First-principles data

ZrNiAgAl (space group P3̄m1) / DFT (PBEsol) / minimum optical phonon frequency ω_min at the Γ point (imaginary modes negative) 102.2 cm^-1 / basal-plane resistivity due to electron-phonon scattering at 300 K 29.24 uOhm cm / ρph(300 K) along c 71.68 uOhm cm / electron-phonon coupling constant λ 0.327 / average distance an electron travels between collisions at 300 K 5.642 nm
W₃Ir (space group Pm3̄n) / BEEF-vdW / cell volume per atom 15.9 Å^3/atom
V₂MoCr (space group F4̄3m) / WC / computed bandgap 0.00 eV
ZnAlBiS (space group R3m) / PET-OMAD-S (machine-learned potential) / elastic stiffness constant C44 21.53 GPa / polycrystalline Poisson's ratio ν (Hill average) 0.306 / longitudinal sound speed in the polycrystalline material 3.771 km/s / polycrystalline shear wave velocity 1.992 km/s / Debye temperature from elastic constants 225.4 K
TaHfCN (space group R3m) / r2SCAN+SOC / DOS near EF (about ±0.2 eV) 0.285 states/eV per atom / average electron speed at the Fermi level 7.723 10⁵ m/s
scheelite-type scandium orthovanadate, -0.75% biaxial strain in the (001) plane / DFT (PBEsol) / strain energy 1.259 meV atom⁻¹ / mean in-plane stress σ∥ (positive = tensile) -2.650 GPa
PdNiAuIn (space group Pmmm), -1% biaxial strain in the (001) plane / HSE06 hybrid DFT / computed bandgap 0.00 eV
TaCoGe (space group P4/nmm), +1.5% uniaxial strain along [001] / SevenNet-l3i5 (machine-learned potential) / strain energy 1.612 meV atom⁻¹ / σ_uniaxial (tensile > 0) 2.449 GPa
HfTiSSe₃ (space group P3m1), at 1.5 GPa / r2SCAN+rVV10 / minimum optical phonon frequency ω_min at the Γ point (imaginary modes negative) 31.12 cm^-1
Cs₅RbAu₄I₂ (space group C2/m) / MACE-MPA-0 (machine-learned potential) / formation energy per atom -0.77 eV per atom
RbIF₂ (space group P6₃/mmc) / HSE06 hybrid DFT / formation energy per atom -1.94 eV per atom
NiPtAl₄ (space group P4/mmm) / DFT (PBEsol) / cell volume per atom 16.0 Å^3/atom
NiAs-type SnCu (space group P63/mmc) / PET-OMAD-S (machine-learned potential) / cell volume per atom 18.2 Å^3/atom [experiment: volume 19.33 Å³/atom (diffraction)]
LaCd₂SnGe (space group I4mm) / DFT (PBEsol) (remark: without LO-TO splitting) / highest phonon wavenumber at q = 0 (without LO–TO splitting) 184 cm^-1
ZnCrF6 (space group R-3), +1.2% uniaxial strain along [0001] / DFT (PBEsol) / net magnetization 0.25 Bohr magnetons per atom
LiGaSSe (space group I2₁2₁2₁), -3% biaxial strain in the (010) plane, other dimensions held / HSE06 hybrid DFT (remark: without LO-TO splitting) / highest phonon wavenumber at q = 0 (without LO–TO splitting) 414 cm^-1